DFT results

## Al4 Ga2 N3 P3 (Cm, monoclinic)
PET-MAD-S 1.6 (machine-learned potential) results
atomic volume: 15.0 Å³ per atom

## Ge1 Pt1 Sn1 (F-43m, cubic)
r2SCAN results
atomic volume: 20.5 Å³ per atom

## Ag1 Au1 Be1 Ge1 S4 (I-4, tetragonal)
PET-MAD-S 1.6 (machine-learned potential) results
ΔE_f: -0.43 eV per atom

## Pt2 Sr1 Zn3 (P6/mmm, hexagonal), [11-20], [1-100] shear strain component = +3.38%
PBEsol results
density of states N(E) averaged over approximately E_F ± 0.2 eV: 0.348 states/eV per atom
E(ε) − E(0): 2.802 meV/atom
shearing stress (τ): 1.447 GPa

## chalcopyrite silver gallium ditelluride
r2SCAN results
atomic volume: 30.7 Å³ per atom
measured: volume = 29.51 Å³/atom (diffraction)

## Ga1 Hf1 Pd1 (P-6m2, hexagonal)
PET-OMAD-S (machine-learned potential) results
remark: without LO-TO splitting
maximum zone-center phonon frequency (no LO-TO splitting): 231 cm⁻¹

## Ca1 Ni1 Pd1 (Imma, orthorhombic)
PBEsol results
density of states N(E) averaged over approximately E_F ± 0.2 eV: 0.750 states/eV per atom
shear modulus (VRH average): 46.65 GPa
E_VRH: 122.3 GPa
orientationally averaged unscreened plasma frequency: 3.433 eV
(ρλ)_avg over directions: 12.85 10⁻¹⁶ Ω m²
Poisson's ratio (Voigt–Reuss–Hill average): 0.310

## Ag2 Ba1 S2 Se2 Sn1 (C2, monoclinic), +2% (001) biaxial strain, out-of-plane dimension fixed
LAK results
calculated energy gap: 1.00 eV

## Cs2 H4 Mg1 (I4/mmm, tetragonal)
r2SCAN results
atomic volume: 19.5 Å³ per atom
measured: Cs2 H4 Mg1 (Pnma): volume = 23.59 Å³/atom (diffraction)

## HfTi5Mo2Ga4 (C2/m), +0.8% biaxial strain in the (001) plane
optB88-vdW results
density of states N(E) averaged over approximately E_F ± 0.4 eV: 0.634 states/eV per atom

## NiRe2O8 (P-3m1), +2% biaxial strain in the (0001) plane
PBEsol results
net magnetic moment μ: 0.18 μB per atom

## RbAsCl3F (P1), -3% biaxial strain in the (001) plane
HSE06 results
calculated energy gap: 4.68 eV

## I4 In1 K2 Na1 (P2/m, monoclinic), -0.75% strain applied along the [010] axis
r2SCAN results
a: 8.477 Å
b: 4.852 Å
cell parameter along the c axis: 8.562 Å
crystallographic density D_x: 3.610 g/cm3
average nearest-neighbor distance: 3.405 Å
minimum distance from Na to its nearest neighbors: 3.342 Å

## Cl4 Cs1 K1 Pd1 (Pmmm, orthorhombic)
PBEsol results
static dielectric constant κ: 5.2

## K2Ba2GaBO6 (Cm)
DD-RSH-CAM results
calculated energy gap: 6.01 eV

## La2 S1 Se3 Tl2 (P3m1, trigonal), cell parameters taken from Y2Tl2SSe3
r2SCAN results
lowest optical-branch frequency at the BZ center (negative for an imaginary mode): 38.82 cm⁻¹
average high-frequency dielectric constant: 7.560
n_avg (long-wavelength limit, mean over directions): 2.750
birefringence (n_e − n_o): 0.145

## β-Ti3Au (Pm-3n, cubic)
HISS results
atomic volume: 16.2 Å³ per atom
measured: volume = 16.54 Å³/atom (diffraction)

## Be1 Cd3 S2 Se2 (R3m, rhombohedral)
PBEsol results
elastic stiffness c13: 44.10 GPa
elastic stiffness c33: 117.3 GPa
elastic stiffness c44: 16.04 GPa
Poisson's ratio (Voigt–Reuss–Hill average): 0.358
aggregate compressional wave velocity V_P: 4.120 km/s
S-wave velocity of the polycrystalline material: 1.937 km/s

## C1 Hf2 N4 (P-3m1, trigonal)
LDA results
lowest optical-branch frequency at the BZ center (negative for an imaginary mode): 115.6 cm⁻¹

## Au4 Ta1 (I4/m, tetragonal)
HSE06 results
atomic volume: 17.3 Å³ per atom

## Cr1 Mn3 Mo2 (R-3m, rhombohedral), (0001) plane strained biaxially by +0.5%
r2SCAN results
lowest optical-branch frequency at the BZ center (negative for an imaginary mode): 135.1 cm⁻¹

## As1 La1 P1 Ru2 (I4mm, tetragonal)
PBEsol results
elastic stiffness c33: 94.27 GPa
elastic stiffness c44: 67.18 GPa
orientationally averaged unscreened plasma frequency: 4.151 eV
ħω_p,ab: 3.352 eV
Drude ħω_p (c-axis component): 5.405 eV
(ρλ)_avg over directions: 14.57 10⁻¹⁶ Ω m²

## Cd1 Pb3 Se2 Te2 (R3m, rhombohedral)
PBEsol results
ΔE_f: -0.26 eV per atom

## SrZnPtO4 (P2/m)
PBEsol results
shear modulus (VRH average): 47.36 GPa
E_VRH: 124.4 GPa
frequency of the highest optical mode at Γ in the computed cell: 547.4 cm⁻¹
energy relative to the composition-weighted average of Zn2PtO4 and Sr2PtO4 in their Cmmm forms: -35.36 meV/atom
Poisson's ratio (Voigt–Reuss–Hill average): 0.313
aggregate compressional wave velocity V_P: 4.935 km/s